HSE06 hybrid DFT run on In2Ga2P3Sb [Amm2, no. 38], +3% biaxial strain in the (010) plane (remark: doubtful: the step to a band edge, which was taken from another method's bands, may not hold here) finished: calculated band gap = 0.00 eV
PET-OMAD-S (machine-learned potential) run on B2 CoGa [Pm-3m, no. 221], -2.4% uniaxial strain along [110] finished: volume = 11.4 Å³/atom; vs lab value: unstrained CoGa (Pm-3m): volume = 11.92 Å³/atom (diffraction)
DFT (PBE) run on Ce2SnSiO8 [I-4m2, no. 119], +1% biaxial strain in the (110) plane finished: volume = 14.4 Å³/atom
rev-vdW-DF2 run on AlB2As3 [Cmcm, no. 63] finished: volume = 20.3 Å³/atom
SCAN run on Mn-Fe-Ni compound MnFeNi2 [P4/mmm, no. 123] (remark: doubtful: it includes the strain energy of another functional's geometry) finished: formation energy = -0.14 eV/atom
HSEsol run on RbYCr2O6 [P4/mmm], -3.6% uniaxial strain along [100], other dimensions held finished: calculated band gap = 0.00 eV
vdW-DF-C09 run on calcium silver germanide (CaAgGe) [P-62m, no. 189] finished: density of states within about 0.2 eV of the Fermi level = 0.507 states/eV per atom
r2SCAN meta-GGA run on Heusler MnRu2Si [Fm-3m, no. 225], +3% biaxial strain in the (001) plane, other dimensions held finished: density of states within about 0.2 eV of the Fermi level = 0.570 states/eV per atom, mean Fermi velocity = 3.735 10⁵ m/s, spin polarisation near the Fermi level = 85.50 %, largest spin moment on one atom = 3.521 μB
HSE06@PBE run on tin zinc oxide (Sn2ZnO3) [P4mm, no. 99] finished: calculated smallest direct gap = 2.145 eV
DFT-LDA run on rock salt VC [Fm-3m, no. 225] finished: volume = 8.6 Å³/atom; vs lab value: volume = 9.14 Å³/atom (diffraction)
DFT (PBE) run on MgY4ScIr2 [R-3m] finished: formation energy = -0.34 eV/atom
GFN1-xTB (tight binding) run on Ga3AlP3As [Cm, no. 8], +2% biaxial strain in the (001) plane finished: energy relative to the unstrained cell = 6.306 meV/atom, mean in-plane stress, positive in tension = 2.216 GPa
DFT (PBEsol) run on vanadium zinc arsenide (VZnAs) [C2, no. 5] finished: volume = 14.1 Å³/atom
DFT (PBEsol) run on Bi [P4/nmm, no. 129] finished: density = 10.41 g/cm³, mean distance to the nearest neighbour = 3.227 Å, lattice constant a = 4.545 Å, lattice constant c = 3.228 Å, shortest distance from Bi to another atom = 3.227 Å; vs lab value: Bi (rhombohedral, R-3m): density = 9.78 g/cm³ (293 K)
r2SCAN meta-GGA run on ZrGeO4 [I-4m2, no. 119], +3% biaxial strain in the (110) plane, other dimensions held finished: energy relative to the unstrained cell = 25.39 meV/atom, mean in-plane stress, positive in tension = 10.87 GPa
RPBE run on Zr2Nb3C2N3 [I4mm, no. 107], -1.5% biaxial strain in the (100) plane finished: density of states within about 0.2 eV of the Fermi level = 0.384 states/eV per atom